PET-OMat-S (machine-learned potential) run on sodium lutetium oxide NaLuO2 (I41/amd, #141), under biaxial strain of +1.5% in the (001) plane finished: average volume per atom = 13.1 Å³ per atom
r2SCAN+rVV10 run on As2 In5 P2 Sb1 (I-4m2, #119) (remark: doubtful: it includes the strain energy of another functional's geometry) finished: E_form = -0.30 eV atom⁻¹
RPBE run on Ge1 Mg2 O6 Sn1 (R3, #146), +0.75% shear deformation between [0001] and [11-20] (remark: doubtful: it includes the strain energy of another functional's geometry) finished: E_strained − E_unstrained = 0.156 meV per atom
DFT-r2SCAN run on marcasite-type RuSb2 (Pnnm, #58), under biaxial strain of -1% in the (001) plane finished: lattice parameter a = 5.917 angstrom, b = 6.646 angstrom, c-axis length = 3.232 angstrom, density = 9.004 g/cm^3, average nearest-neighbour interatomic distance = 2.618 angstrom, distance from ruthenium to the closest atom in its first coordination shell = 2.618 angstrom [experiment: RuSb2 (Pnnm): a = 5.951, b = 6.674, c = 3.179 Å (diffraction, on the paper's own axes); unstrained RuSb2 (loellingite, Pnnm): density = 9.063 g/cm³ (298 K)]
PBE+D3(BJ) run on matlockite-type SrFBr (P4/nmm, #129) finished: calculated min. direct gap = 5.061 eV
MACE-MPA-0 (machine-learned potential) run on Zr-Zn-In compound ZrZn2In (P4/mmm, #123) finished: Voigt–Reuss–Hill shear modulus = 60.50 GPa, VRH Young's modulus = 150.1 GPa, second-order elastic constant C11 = 163.0 GPa, second-order elastic constant C12 = 70.30 GPa, second-order elastic constant C13 = 63.22 GPa, second-order elastic constant C33 = 150.0 GPa
DFT-r2SCAN run on zirconium sulfide ZrS2, 2D sheet, biaxial in-plane strain ε = -0.75% finished: E_strained − E_unstrained = 1.476 meV per atom, mean normal membrane stress (tension positive) = -0.757 N/m
PBE+D3(BJ) run on WMoP2F2 (P-6m2) finished: density = 7.197 g/cm^3, average nearest-neighbour interatomic distance = 2.404 angstrom, lattice parameter a = 2.805 angstrom, c-axis length = 12.86 angstrom, average F-site bond length (3 nearest neighbors) = 2.298 angstrom
HSE06@PBE run on aluminum chloride AlCl3, 2D sheet, biaxial in-plane strain ε = +1% finished: calculated min. direct gap = 6.976 eV
SevenNet-0 (machine-learned potential) run on ScBP2 (Amm2) finished: frequency of the lowest Γ-point optical mode (negative values denote imaginary frequencies) = -426.6 1/cm
DFT-PBEsol run on Cr1 Nb1 O10 S2 (P4, #75), +3% strain along the [100] axis, no transverse cell relaxation finished: magnetic moment = 0.19 Bohr magnetons per atom
DFT-PBE run on Co2Si-type Ni2Ge, under biaxial strain of -0.75% in the (010) plane finished: DOS near E_F (about ±0.4 eV) = 0.494 states/eV per atom, E_strained − E_unstrained = 0.858 meV per atom, mean in-plane normal stress in the tension-positive convention = -1.530 GPa